Calculated properties

## Ge<sub>3</sub>Si<sub>3</sub>N<sub>8</sub> in Pm
PBEsol+D3(BJ) results
calculated band gap: 3.24 eV

## MnP-type PtGe in Pnma
DFT-PBEsol results
lattice constant a: 5.739 Å
lattice constant b: 3.715 Å
lattice constant c: 6.066 Å
density: 13.75 g/cm³
mean distance to the nearest neighbour: 2.486 Å
expt.: a = 5.732, b = 3.701, c = 6.088 Å (diffraction, on the paper's own axes)